{"compound": "Fe₅Co₄Ni", "space_group": "P4/mmm", "experiment": "Fe5Co4Ni (alloy, Im-3m): saturation moment per atom = 2.126 μB (300 K, VSM saturation at room temperature)", "method": "r2SCAN+rVV10", "net spin moment [μ_B/atom]": 2.28}
{"compound": "InGaNAs", "space_group": "R3m", "method": "AM05", "E_f [eV/atom]": -0.05}
{"compound": "β-tridymite silicon(IV) oxide", "space_group": "P6₃/mmc", "system": "under 2 GPa", "experiment": "SiO2 (P63/mmc) at ambient pressure: volume = 15.23 Å³/atom (diffraction)", "method": "non-SCC DFTB (tight binding)", "mean atomic volume [A^3/atom]": 16.0}
{"compound": "PbSi5C2Ge4", "space_group": "Pm", "method": "LAK", "remark": "doubtful: it includes the strain energy of another functional's geometry", "E_f [eV/atom]": 0.43}
{"compound": "Pb2Mg3S4Se", "space_group": "Imm2", "method": "PET-OMat-S (machine-learned potential)", "remark": "without LO-TO splitting", "maximum zone-center phonon frequency (no LO-TO splitting) [cm-1]": 339}
{"compound": "ZnNi₂O₄ spinel", "system": "+2% (111) biaxial strain, out-of-plane dimension fixed", "method": "PBEsol", "density of electronic states g(E) within roughly 0.4 eV on either side of the Fermi level [states/eV per atom]": 0.537, "spin polarization near the Fermi level [%]": 80.29, "largest single-site spin moment (m_max) [μ_B]": 0.805, "strain energy [meV atom⁻¹]": 9.945, "mean in-plane stress (negative in compression) [GPa]": 8.213}
{"compound": "α-cristobalite-like carbon dioxide", "space_group": "P4₁2₁2", "experiment": "CO2 (cubic, Pa-3): density = 1.56 g/cm³ (194 K)", "method": "PBE", "lattice parameter a [Å]": 4.075, "unit-cell edge length c [Å]": 5.659, "D_calc [g/cm³]": 3.110, "average nearest-neighbor distance ⟨d_NN⟩ [Å]": 1.380, "shortest C–neighbor distance in the first coordination shell [Å]": 1.380, "longest C bond length in the first coordination shell [Å]": 1.431}
{"compound": "HfSiO4", "space_group": "P21", "system": "-3% biaxial strain in the (001) plane", "experiment": "unstrained HfSiO4 (amorphous): band gap = 6.0 eV", "method": "B3LYP+D3(BJ)", "calculated band-gap energy [eV]": 6.61}
{"compound": "GeBiInTe₄", "system": "nanosheet, +0.5% equibiaxial in-plane strain", "method": "PBE0", "remark": "doubtful", "conduction band minimum below the vacuum level [eV]": 4.19}
{"compound": "RuCoNiSi6", "space_group": "I4mm", "method": "MACE-MPA-0 (machine-learned potential)", "remark": "without LO-TO splitting", "maximum zone-center phonon frequency (no LO-TO splitting) [cm-1]": 360}
{"compound": "Tl₃AsSe₃ (thallium arsenic selenide)", "space_group": "R3m", "system": "under 3 GPa", "experiment": "Tl3AsSe3 (R3m) at ambient pressure: band gap = 1.3 eV", "method": "HSE06@PBE", "calculated lowest direct bandgap [eV]": 0.633}
{"compound": "ε-iron monosilicide", "space_group": "P2₁3", "experiment": "highest zone-centre phonon = 454 cm⁻¹ (cubic B20, single crystal, 4 K, far-infrared reflectivity)", "method": "PBE", "remark": "without LO-TO splitting", "maximum zone-center phonon frequency (no LO-TO splitting) [cm-1]": 462}